Computed values

formula; symmetry; system; method; remark; average volume per atom [Å³ per atom]; measured
GeSi3C4; P3m1; -; PET-OMat-S+D3(BJ) (machine-learned potential); -; 11; -
Ba3ZrHf2O9; P4/mmm; +1% biaxial strain in the (001) plane; PET-OMat-S (machine-learned potential); -; 15; -
In3PAs2; I-4m2; -; optB88-vdW; -; 28; -
PdPt2Co3O6; C2/m; +2.4% biaxial strain in the (001) plane; PBEsol; -; 10; -
Al2NP; R3m; -; TPSS; -; 15; -
ordered V5Sn1.5Si1.5; P-62m; -3.6% biaxial strain in the (10-10) plane; r2SCAN; -; 14; -
CsSnBrI2 perovskite; P4/mmm; +0.75% biaxial strain in the (001) plane; PET-OMAD-S (machine-learned potential); -; 44; -
MgCuPCl; Pmm2; +0.75% uniaxial strain along [100]; PBE; -; 23; -
GeSi2N4; P2_1/m; +1.5% biaxial strain in the (001) plane; GFN1-xTB (tight binding); -; 12; -
TaNbP2; Imm2; -; PBEsol; -; 16; -
In; Pm-3m; -; MACE-MPA-0 (machine-learned potential); -; 29; In (I4/mmm): volume 26.02 Å³/atom (diffraction)
Si-XII; -; -; AM05; -; 18; Si (Fd-3m): volume 20.02 Å³/atom (300 K, diffraction)
ordered Mg0.5Zn0.5F2; Cmmm; +1.6% uniaxial strain along [010]; PBE; -; 12; -
ordered In0.2Al0.8N; R-3m; -; SevenNet-l3i5 (machine-learned potential); -; 9; -
ScInAl2N4; P3m1; at 4.5 GPa; MACE-MPA-0+D3(BJ) (machine-learned potential); -; 12; -
ordered Zr0.5Ti0.5N; R-3m; -; PBE; -; 11; -
rocksalt CoO; -; -; rigid-ion Morse (force field); not the ground state; 10; volume 9.65 Å³/atom (diffraction)
Al5P4As; I-4; -1.2% uniaxial strain along [001]; GFN1-xTB (tight binding); -; 21; -
Cs2CdSe2O6; R-3m; -; PBE; -; 20; volume 18.52 Å³/atom (298 K, diffraction)
CuPt-ordered GaAlAs2; R3m; +3% uniaxial strain along [1-100]; PBE+D3(BJ); -; 23; -
GaAlNSb; Pmm2; -; AM05; -; 18; -
NaLiSn4O6; P-3m1; -; SevenNet-0 (machine-learned potential); -; 15; -
K3NaTe2O6; P-3; -3.6% biaxial strain in the (0001) plane; MACE-MPA-0 (machine-learned potential); -; 18; -
CaSrSn2O6; P4/mmm; at 4 GPa; PET-OMAD-S (machine-learned potential); -; 13; -